Simulation summary

We ran DFT (r2SCAN) on rhombohedral ordered Ge2.5Si0.5C (R3m) and found that its lattice parameter along the a axis is 3.605 Å, its c-axis lattice parameter is 35.82 Å, its mass density is 5.131 g/cc and its mean nearest-neighbor separation is 2.124 Å.

We ran DFT (PBEsol) on monoclinic SrWO4 (strontium tungstate) (P2/c) and found that its lattice parameter along the a axis is 5.369 Å, its lattice constant b is 5.783 Å, its c-axis lattice parameter is 5.332 Å, its mass density is 6.754 g/cc, its mean nearest-neighbor separation is 1.932 Å and its conventional unit-cell parameter β is 94.84 deg. In the lab, SrWO4 (scheelite, I41/a) shows a density of 6.354 g/cm³.

When trigonal Rh3Zn2Sb (P-3m1) is calculated with DFT (r2SCAN), the lattice parameter along the a axis is 4.343 Å, the c-axis lattice parameter is 5.328 Å, the mass density is 10.71 g/cc, the mean nearest-neighbor separation is 2.590 Å, the minimum distance from Sb to its nearest neighbors is 2.647 Å and the distance from antimony to the furthest atom in its first coordination sphere is 2.664 Å.

When hexagonal boron nitride (+1.5% [1-100] uniaxial strain) is calculated with r²SCAN+rVV10, the lattice parameter along the a axis is 2.527 Å, the mass density is 2.306 g/cc, the mean nearest-neighbor separation is 1.448 Å, the minimum distance from B to its nearest neighbors is 1.448 Å, the distance from boron to the furthest atom in its first coordination sphere is 1.461 Å and the strain averaged over the two transverse directions is -0.172 %. As measured, unstrained BN (graphite-like, P63/mmc) has a density of 2.25 g/cm³ (crystal specific gravity). As measured, unstrained BN (hexagonal, P63/mmc) has a = 2.507 Å.

When orthorhombic Zn3Se2Te (Imm2) ((001) biaxial strain, ε = +1.5%) is calculated with DFT (r2SCAN), the lattice parameter along the a axis is 4.181 Å, the lattice constant b is 12.53 Å, the c-axis lattice parameter is 5.700 Å, the mass density is 5.357 g/cc, the mean nearest-neighbor separation is 2.492 Å and the minimum distance from Zn to its nearest neighbors is 2.464 Å.

When Si (C2/m) (+4.5% biaxial strain in the (001) plane) is calculated with DFT (r2SCAN), the lattice parameter along the a axis is 14.45 Å, the lattice constant b is 4.021 Å, the c-axis lattice parameter is 6.172 Å, the mass density is 2.096 g/cc, the mean nearest-neighbor separation is 2.359 Å and the minimum distance from Si to its nearest neighbors is 2.311 Å. When unstrained Si (diamond type, Fd-3m) is measured, the density is 2.33 g/cm³.

We ran DFT (r2SCAN) on CuPt-ordered In0.5Al0.5P (under 3 GPa) and found that its lattice parameter along the a axis is 3.970 Å, its c-axis lattice parameter is 19.50 Å, its mass density is 3.814 g/cc, its mean nearest-neighbor separation is 2.383 Å, its minimum distance from Al to its nearest neighbors is 2.328 Å and its distance from aluminum to the furthest atom in its first coordination sphere is 2.396 Å.

When rhombohedral Si3C (R3m) (under 7.5 GPa) is calculated with DFT (r2SCAN) (remark: doubtful: the k-mesh, or the interpolation on it, may be too coarse), the lattice parameter along the a axis is 3.264 Å, the c-axis lattice parameter is 17.72 Å, the mass density is 2.934 g/cc and the volume change is -7.394 %.

When Ga5P3Sb2 (R3m) is calculated with DFT (PBEsol), the lattice parameter along the a axis is 4.035 Å, the c-axis lattice parameter is 49.62 Å, the mass density is 4.877 g/cc, the mean nearest-neighbor separation is 2.409 Å, the minimum distance from Ga to its nearest neighbors is 2.343 Å and the distance from gallium to the furthest atom in its first coordination sphere is 2.641 Å.

We ran DFT (r2SCAN) on hexagonal Al2C (P63/mmc) and found that its lattice parameter along the a axis is 3.122 Å, its c-axis lattice parameter is 9.330 Å, its mass density is 2.783 g/cc and its mean nearest-neighbor separation is 2.072 Å.

We ran DFT (r2SCAN) on Mg2Ni3Si Laves phase and found that its lattice parameter along the a axis is 4.947 Å, its c-axis lattice parameter is 10.98 Å, its mass density is 5.411 g/cc and its mean nearest-neighbor separation is 2.445 Å. In experiments on it, a = 5.004, c = 11.089 Å.

We ran DFT (r2SCAN) on cubic CaLaInSn (F-43m) and found that its lattice parameter along the a axis is 7.810 Å, its mass density is 5.752 g/cc and its mean nearest-neighbor separation is 3.382 Å.

When SrO2 (C2/c) (at 10 GPa) is calculated with DFT (PBEsol), the lattice parameter along the a axis is 7.245 Å, the lattice constant b is 3.429 Å, the c-axis lattice parameter is 7.245 Å, the mass density is 5.295 g/cc, the mean nearest-neighbor separation is 1.800 Å and the minimum distance from O to its nearest neighbors is 1.473 Å. In experiments on SrO2 (tetragonal, I4/mmm) at ambient pressure, the density is 4.78 g/cm³ (298 K).

We ran DFT (r2SCAN) on orthorhombic GaAl2N3 (Imm2) and found that its lattice parameter along the a axis is 3.121 Å, its lattice constant b is 9.361 Å, its c-axis lattice parameter is 4.409 Å, its mass density is 4.272 g/cc, its mean nearest-neighbor separation is 1.897 Å and its minimum distance from N to its nearest neighbors is 1.886 Å.

We ran hybrid DFT (HSE06) on Ga2AlAs3 (P3m1) (+2.4% biaxial strain in the (0001) plane) and found that its lattice parameter along the a axis is 4.105 Å, its c-axis lattice parameter is 19.62 Å, its mass density is 4.538 g/cc, its mean nearest-neighbor separation is 2.477 Å, its minimum distance from Al to its nearest neighbors is 2.476 Å and its distance from aluminum to the furthest atom in its first coordination sphere is 2.495 Å.

When tetragonal Cs2MoOBr5 (I4mm) ((001) biaxial strain, ε = -3%) is calculated with hybrid DFT (HSE06), the lattice parameter along the a axis is 7.505 Å, the c-axis lattice parameter is 11.19 Å, the mass density is 4.095 g/cc, the mean nearest-neighbor separation is 2.645 Å, the minimum distance from Cs to its nearest neighbors is 3.761 Å and the distance from cesium to the furthest atom in its first coordination sphere is 3.866 Å.

We ran DFT (r2SCAN) on orthorhombic Ti2BC (Amm2) and found that its lattice parameter along the a axis is 2.916 Å, its lattice constant b is 3.227 Å, its c-axis lattice parameter is 8.349 Å, its mass density is 5.011 g/cc and its mean nearest-neighbor separation is 2.015 Å.

We ran DFT (r2SCAN) on orthorhombic La2Se (Cmc21) and found that its lattice parameter along the a axis is 4.164 Å, its lattice constant b is 7.215 Å, its c-axis lattice parameter is 13.94 Å, its mass density is 5.660 g/cc, its mean nearest-neighbor separation is 3.017 Å and its average distance between Se and its 6 nearest neighbours is 3.019 Å.

When trigonal Sc6O (P-31m) (under 1 GPa) is calculated with DFT (r2SCAN), the lattice parameter along the a axis is 5.678 Å, the c-axis lattice parameter is 5.191 Å, the mass density is 3.274 g/cc, the mean nearest-neighbor separation is 2.234 Å, the minimum distance from Sc to its nearest neighbors is 2.234 Å and the distance from scandium to the furthest atom in its first coordination sphere is 2.234 Å.

We ran DFT (r2SCAN) on trigonal ordered In0.5Ga0.5Sb0.75As0.25 (P3m1) ((0001) biaxial strain, ε = +1.5%) and found that its lattice parameter along the a axis is 4.463 Å, its c-axis lattice parameter is 14.47 Å, its mass density is 5.384 g/cc, its mean nearest-neighbor separation is 2.683 Å, its minimum distance from Sb to its nearest neighbors is 2.660 Å and its distance from antimony to the furthest atom in its first coordination sphere is 2.840 Å.

We ran DFT (PBEsol) on fergusonite lanthanum niobate (C2/c) and found that its lattice parameter along the a axis is 7.234 Å, its lattice constant b is 11.40 Å, its c-axis lattice parameter is 5.148 Å, its mass density is 6.046 g/cc, its mean nearest-neighbor separation is 1.974 Å and its conventional unit-cell parameter β is 130.1 deg. Measurements on it find a = 7.358, b = 11.538, c = 5.213 Å (single crystal, single-crystal X-ray diffraction, on the paper's own axes) and a density of 5.906 g/cm³ (monoclinic, powder, X-ray density, XRD unit cell).

We ran DFT (r2SCAN) on monoclinic ordered BaRhSi1.5Ge1.5 (C2) (-2.25% [001] uniaxial strain) and found that its lattice parameter along the a axis is 6.284 Å, its lattice constant b is 10.47 Å, its c-axis lattice parameter is 6.124 Å, its mass density is 6.453 g/cc, its mean nearest-neighbor separation is 2.618 Å and its minimum distance from Si to its nearest neighbors is 2.385 Å.

We ran HSE06+D3 on SbF3 (Ama2) (at 1.5 GPa) (remark: doubtful: two programs disagree under rVV10) and found that its lattice parameter along the a axis is 7.050 Å and its volume change is -6.660 %. As measured, SbF3 (Ama2) has a = 7.26, b = 7.46, c = 4.95 Å (diffraction, on the paper's own axes).

When InP (indium(III) phosphide) is calculated with DFT (r2SCAN), the lattice parameter along the a axis is 5.904 Å, the mass density is 4.706 g/cc, the mean nearest-neighbor separation is 2.556 Å and the average distance between P and its 4 nearest neighbours is 2.556 Å. In experiments on it, a = 5.87 Å (300 K) and the density is 4.81 g/cm³.